Calculations on type-I clathrate K$_4$Si$_{23}$ with optB88-vdW yield a lattice constant a of 10.342 Å. As measured, K4Si23 (Pm-3n) has a = 10.3 Å (diffraction).